Simulation summary

According to r2SCAN+rVV10, TaNbO2Cl4 (Cm) (remark: without LO-TO splitting) has a highest-frequency Γ mode without LO–TO splitting of 450 cm⁻¹. Experimentally, Ca3WO6 (P21/c) has a highest zone-centre phonon of 811 cm⁻¹ (powder, Raman). At the r²SCAN level, Ca3WO6 (R3) (remark: without LO-TO splitting) shows a highest-frequency Γ mode without LO–TO splitting of 806 cm⁻¹. At the r²SCAN level, LiNbRhTl (F-43m) (remark: without LO-TO splitting) shows a highest-frequency Γ mode without LO–TO splitting of 388 cm⁻¹. According to r2SCAN+rVV10, LiBeF3 (R-3) (remark: without LO-TO splitting) has a highest-frequency Γ mode without LO–TO splitting of 970 cm⁻¹. At the r2SCAN+rVV10 level, ThNBr (P4/nmm) (remark: without LO-TO splitting) shows a highest-frequency Γ mode without LO–TO splitting of 566 cm⁻¹. At the r2SCAN+rVV10 level, PbIBr (Pnma) (remark: without LO-TO splitting) shows a highest-frequency Γ mode without LO–TO splitting of 133 cm⁻¹. According to r²SCAN, TiSnO4 (I-4m2) (remark: without LO-TO splitting) has a highest-frequency Γ mode without LO–TO splitting of 780 cm⁻¹. At the r²SCAN level, Zn3Si2S3 (R3m) (remark: without LO-TO splitting) shows a highest-frequency Γ mode without LO–TO splitting of 504 cm⁻¹. At the r²SCAN level, KHCO3 (P1) (remark: without LO-TO splitting) shows a highest-frequency Γ mode without LO–TO splitting of 3356 cm⁻¹. According to HSE06, 2H delafossite YCuO2 (remark: without LO-TO splitting) has a highest-frequency Γ mode without LO–TO splitting of 728 cm⁻¹. At the r²SCAN level, NaICl4 (P4/mbm) (remark: without LO-TO splitting) shows a highest-frequency Γ mode without LO–TO splitting of 279 cm⁻¹. At the r2SCAN+rVV10 level, PbUO4 (R-3m) (remark: without LO-TO splitting) shows a highest-frequency Γ mode without LO–TO splitting of 647 cm⁻¹. At the r²SCAN level, PbPtO2 (Imma) (remark: without LO-TO splitting) shows a highest-frequency Γ mode without LO–TO splitting of 596 cm⁻¹. Experiment gives CaV2O6 (C2/m) a highest zone-centre phonon of 958 cm⁻¹ (powder, Raman spectroscopy). At the r²SCAN level, CaV2O6 (I4/mmm) (remark: without LO-TO splitting) shows a highest-frequency Γ mode without LO–TO splitting of 1147 cm⁻¹. At the r²SCAN level, Ca2PtTiO6 (P21/c) (remark: without LO-TO splitting) shows a highest-frequency Γ mode without LO–TO splitting of 779 cm⁻¹. According to r²SCAN, beta-Y2Si2O7 (C2/m) (remark: without LO-TO splitting) has a highest-frequency Γ mode without LO–TO splitting of 1081 cm⁻¹. According to r2SCAN+rVV10, Na2GeBr4 (Fmm2) (remark: without LO-TO splitting) has a highest-frequency Γ mode without LO–TO splitting of 182 cm⁻¹. According to r²SCAN, Pb3ZrO6 (R3) (remark: without LO-TO splitting) has a highest-frequency Γ mode without LO–TO splitting of 710 cm⁻¹. At the r2SCAN+rVV10 level, TlSbO2 (C2/c) (remark: without LO-TO splitting) shows a highest-frequency Γ mode without LO–TO splitting of 606 cm⁻¹. According to r²SCAN, SiSeS (I212121) (remark: without LO-TO splitting) has a highest-frequency Γ mode without LO–TO splitting of 531 cm⁻¹. At the r2SCAN+D4 level, BiTeO3F (P21) (remark: without LO-TO splitting) shows a highest-frequency Γ mode without LO–TO splitting of 762 cm⁻¹. At the r2SCAN+rVV10 level, As4Te3S (C2/c) (remark: without LO-TO splitting) shows a highest-frequency Γ mode without LO–TO splitting of 342 cm⁻¹. According to HSE06, MgZn2As2 (P-3m1) (remark: without LO-TO splitting) has a highest-frequency Γ mode without LO–TO splitting of 240 cm⁻¹. According to r2SCAN+rVV10, CsIO2F2 (Cmcm) (remark: without LO-TO splitting) has a highest-frequency Γ mode without LO–TO splitting of 853 cm⁻¹.